Computed values

1. pyrite-type OsSe2: r2SCAN+D3 E_form -0.3 eV/atom [measured: formation enthalpy = -120.1 kJ/mol, or -0.4149 eV/atom (298.15 K)]
2. NiWO4 (P2/c): r2SCAN, corrected for spin-orbit coupling E_form -2.0 eV/atom [measured: formation enthalpy = -270.9 kcal/mol (298 K)]
3. Ba1 O5 Sm2 Zn1 (Pnma, No. 62): r2SCAN+D3 static dielectric constant 21 [measured: static permittivity = 19.5 (ceramic, at microwave frequency)]
4. wüstite (FeO), on the r2SCAN+U structure: r2SCANh computed smallest valence-to-conduction band separation at the same k-point 2.01 eV
5. LBO (LiB3O5): PBE+D3 computed bandgap energy 6.5 eV [measured: band gap = 7.75 eV (298 K, direct)]
6. Ba3InS4Cl (I4/mcm), on the r2SCAN+rVV10 structure: G0W0@r2SCAN computed bandgap energy 4.5 eV
7. monazite EuPO4: PBE+D3 lattice parameter a 6.394 Å, length of lattice vector b 6.941 Å, lattice parameter c 8.086 Å, interaxial angle β 126.23 ° [measured: b = 6.862 Å (diffraction, on the paper's own axes)]
8. R-phase BiFeO3: HSE06+D3 computed smallest valence-to-conduction band separation at the same k-point 3.48 eV
9. Mo3 Sb7 (Im-3m, No. 229): PBE+U V/N 26 Å³ per atom
10. chalcocyanite (CuSO4): revPBE+D3 lattice parameter a 8.469 Å, length of lattice vector b 6.715 Å, lattice parameter c 4.919 Å [measured: a = 8.409, b = 6.709, c = 4.833 Å (diffraction, on the paper's own axes)]
11. benitoite-type BaTiSi3O9: r2SCAN+D3 aggregate shear modulus 61.8 GPa, E_iso 159 GPa, aggregate Poisson's ratio 0.285, elastic stiffness constant C11 199 GPa, elastic stiffness constant C12 71.1 GPa, elastic stiffness constant C13 86.3 GPa
12. Be12 Ti1 (I4/mmm, No. 139): RPBE lattice parameter a 7.382 Å, lattice parameter c 4.192 Å [measured: a = 7.376, c = 4.2 Å (powder, 303 K, X-ray diffraction)]